DFT results

Task: estimate the r²SCAN+U result for SrFe5OsO11 (space group P-3m1).
Answer: bulk elastic modulus 162 GPa

In the lab, PtNi (P4/mmm) shows a formation enthalpy of -19 kJ/mol (298 K, calorimetry).
Q: What does r2SCAN give for PtNi (space group Pmma)?
A: The E_form is -0.11 eV per atom.

Q: What does r2SCAN give for Al2CoGd (space group Cmcm)?
A: The bulk elastic modulus is 88 GPa.

Q: What does r2SCAN give for AlCo2Fe4Mg4Ge6 (space group Cmm2)?
A: The net magnetic moment μ is 0.00 μ_B/atom.

Q: What does PBEsol give for Li2VMo3N6 (space group Cm)?
A: The bulk elastic modulus is 259 GPa.

Task: estimate the r2SCAN result for Be3Mn2Zr (space group P6/mmm).
Answer: ρ 5.02 g/cm^3, E_hull (compound itself excluded from the hull) 114 meV atom⁻¹, cohesive energy 4.03 eV per atom and N(E_F) 0.06 per eV per atom

Q: What does r2SCAN give for NiFe3Y6 (space group R-3m)?
A: The volume per atom is 25.5 Å^3/atom.

Task: estimate the r2SCAN result for the (11-20) facet of Zn5MnO11H6F (space group P3m1) (without spin polarization).
Answer: ionisation energy 6.29 eV